Simulation summary

monoclinic SrMoF$_{6}$ [No. 12] was studied in DFT-PBEsol (remark: without LO-TO splitting), where its ω$_{max}$(Γ) equals 605 1/cm.
Within DFT-r2SCAN, tetragonal K$_{3}$Ca$_{2}$F$_{7}$ [No. 139] is found to have a lowest zone-center optical phonon frequency (negative if imaginary) of -38.38 1/cm, a mean electronic dielectric constant ε$_{∞}$ of 1.951, an isotropically averaged refractive index n(λ → ∞) of 1.397 and a n$_{e}$ − n$_{o}$ of 0.003.
Within MACE-MPA-0 (machine-learned potential), In3AlPAs3 [R3m] (+3% uniaxial strain along [1-100], other dimensions held) is found to have a lowest zone-center optical phonon frequency (negative if imaginary) of 38.35 1/cm.
rhombohedral NiAg [No. 166] was studied in TM, where its E$_{form}$ equals 0.22 eV atom⁻¹.
Ta2Si [I4/mcm] was studied in DFT-HSE06, where its near-Fermi-level density of states (DOS, window half-width ≈ 0.2 eV) equals 0.380 states/eV per atom.
Within DFT-PBEsol, rhombohedral ScTiP$_{2}$ [No. 166] (at 15 GPa) (remark: without LO-TO splitting) is found to have an ω$_{max}$(Γ) of 445 1/cm.
Mg2Sc2Pt4B [I4/mmm] was studied in PET-OMat-S (machine-learned potential), where its E$_{form}$ equals -0.77 eV atom⁻¹.
MnFePt [Imm2] was studied in DFT-PBEsol (remark: not the ground state), where its bulk modulus B$_{0}$ equals 120 GPa.
monoclinic K$_{2}$HSCl [No. 11] (in the unit cell of K$_{2}$HSBr) was studied in DFT-PBEsol, where its ε(0) equals 7.3.
Cd2Ag3 [Immm] was studied in SevenNet-l3i5 (machine-learned potential), where its bulk modulus B$_{0}$ equals 75 GPa.
rhombohedral iron(III) oxide [No. 167] was studied in DFT-r2SCAN, where its near-Fermi-level density of states (DOS, window half-width ≈ 0.4 eV) equals 0.283 states/eV per atom, its spin polarization near E$_{F}$ equals -97.43 % and its largest atomic spin magnetic moment equals 0.919 Bohr magnetons. Measurements on Fe2O3 (R-3c) find an ordered moment of 5 μB (α, corundum, for Fe).
Within AM05, trigonal LaGa$_{2}$Si$_{2}$ [No. 164] is found to have an average volume per atom of 21.1 A^3/atom.
Within SCAN+rVV10, hexagonal yttrium disilicide [No. 191] (uniaxial [1$\bar{1}$00] strain of +3.6%, laterally clamped) (remark: doubtful) is found to have an energy relative to the unstrained structure of 3.406 meV/atom.
Within evGW0@r2SCAN, trigonal ordered Ge$_{0.75}$Si$_{0.25}$ [No. 156] ((0001)-plane biaxial strain: -1%) is found to have a calculated lowest direct bandgap of 1.060 eV.
orthorhombic TiNb$_{2}$Al$_{9}$ [No. 69] (at 10 GPa) was studied in optPBE-vdW, where its average volume per atom equals 15.0 A^3/atom.
trigonal NaInTe$_{2}$ [No. 164] was studied in DFT-r2SCAN, where its E$_{form}$ equals -0.71 eV atom⁻¹.
tetragonal barium disulfide [No. 140] ((001)-plane biaxial strain: +1%) was studied in PET-OMAD-S (machine-learned potential), where its average volume per atom equals 26.9 A^3/atom. As measured, unstrained BaS2 (C2/c) has a volume of 29.04 Å³/atom (diffraction).
Within r2SCAN+SOC, tetragonal Nb$_{2}$IrPt$_{5}$ [No. 139] (-3% uniaxial strain parallel to [100]) is found to have an average volume per atom of 15.3 A^3/atom.
V6N [P-31m] was studied in PET-MAD-S 1.6 (machine-learned potential), where its lowest zone-center optical phonon frequency (negative if imaginary) equals -88.95 1/cm.
Within DFT (LDA), rock-salt titanium carbide (+1.5% uniaxial strain parallel to [001]) is found to have an average volume per atom of 9.7 A^3/atom. Measurements on unstrained TiC (Fm-3m) find a volume of 10.13 Å³/atom (diffraction).
cubic MgCa$_{3}$O$_{4}$ [No. 215] was studied in GAM (remark: without LO-TO splitting), where its ω$_{max}$(Γ) equals 459 1/cm.
Zr2AgAuZn2 [P-6m2] (at 2.5 GPa) was studied in DFT-PBEsol, where its near-Fermi-level density of states (DOS, window half-width ≈ 0.2 eV) equals 0.518 states/eV per atom.
tetragonal ZrTiZn [No. 107] was studied in DFT-r2SCAN (remark: without LO-TO splitting), where its ω$_{max}$(Γ) equals 247 1/cm.
YTiRu2 [P4/mmm] was studied in DFT-PBEsol, where its direction-averaged ρλ equals 11.10 10⁻¹⁶ Ω m², its basal-plane ρλ equals 10.64 10⁻¹⁶ Ω m², its product of resistivity and electron mean free path along the c direction equals 12.14 10⁻¹⁶ Ω m², its VRH Poisson's ratio equals 0.324, its longitudinal sound velocity v$_{l}$ (polycrystalline) equals 5.456 km/s and its polycrystalline transverse sound velocity equals 2.783 km/s.